Crystal  Space group  Method  Result  experiment
MoBr₃  P6₃/mcm, #193  PBE+D3(BJ)  volume 28.0 Å³/atom  MoBr3 (Pmmn): volume = 28.70 Å³/atom (298 K, diffraction)
HfZr4O10  I4/m  GGA-PBEsol  volume 10.8 Å³/atom  -
siderite (FeCO₃)  -  GGA-PBEsol  density of states within about 0.2 eV of the Fermi level 0.900 states/eV per atom; spin polarisation near the Fermi level -100 %; largest spin moment on one atom 3.587 μB  ordered moment = 5 μB (calcite type, for Fe, neutron diffraction)
Ti  Im3̄m, #229  WC  volume 16.7 Å³/atom  volume = 17.68 Å³/atom (298 K, diffraction)